Computed values

* AuCl2CuO4, sheet: HSE06 theoretical VBM–CBM gap 1.83 eV
* zinc-blende AlP [F-43m]: GW (G0W0@PBE) theoretical VBM–CBM gap 2.39 eV [experiment: band gap = 2.45 eV (300 K)]
* cubic perovskite O3SrW: PBEsol theoretical VBM–CBM gap 0.00 eV
* Cs2NbO6Ta [Pmm2], (001) biaxial strain, ε = -2.4%: HSE06@PBE theoretical VBM–CBM gap 3.89 eV
* CuPt-ordered In0.5Ga0.5Sb, (0001) biaxial strain, ε = -1.5%: HSE06 theoretical VBM–CBM gap 0.00 eV [experiment: unstrained In0.5Ga0.5Sb (alloy, F-43m): band gap = 0.43 eV]
* hcp Cr: TPSS theoretical VBM–CBM gap 0.00 eV [experiment: Cr (Im-3m): band gap = 0 eV (a metal, no gap)]
* HfSe8W [P422]: revTPSS theoretical VBM–CBM gap 0.00 eV
* KZnLaH6 [P3m1], +3% shear strain between [0001] and [1-100]: PBE theoretical VBM–CBM gap 1.56 eV
* FeGa2Te4 [P-42m], (001) biaxial strain, ε = +2%: LDA theoretical VBM–CBM gap 0.00 eV
* CdZnS2 [Cm]: PBE0@PBE theoretical VBM–CBM gap 3.31 eV
* CHf2Sn MAX phase [P63/mmc]: r2SCAN theoretical VBM–CBM gap 0.00 eV
* zincblende BrCu, (001) biaxial strain, ε = +1%: r2SCAN theoretical VBM–CBM gap 0.83 eV [experiment: unstrained BrCu (F-43m): band gap = 3.07 eV]
* ordered In0.5Sc0.5N [P3m1]: HSE06 theoretical VBM–CBM gap 2.51 eV
* zincblende GaN [F-43m], under uniaxial strain of +1.5% in the [111] direction, other dimensions fixed: RPBE theoretical VBM–CBM gap 1.68 eV [experiment: unstrained GaN (zincblende, F-43m): band gap = 3.28 eV]
* AlGaIn2N4 [P3m1]: PBE0@PBE theoretical VBM–CBM gap 2.10 eV
* FK3Te [Pm-3m], (001) biaxial strain, ε = +1.2%: PBE theoretical VBM–CBM gap 2.45 eV